Simulation summary

Formula, Space group, Method, Cell volume per atom [Å^3/atom], lab value
CrGeO4, #109, r²SCAN+U, 9.4, -
Ga4Ni9Mn3, #123, r²SCAN, 11.8, -
cadmium thiogallate (Ga2CdS4), -, HSE, 23.1, volume = 22.37 Å³/atom (diffraction)
Hf3Se2, #139, r²SCAN+D4, 21.5, -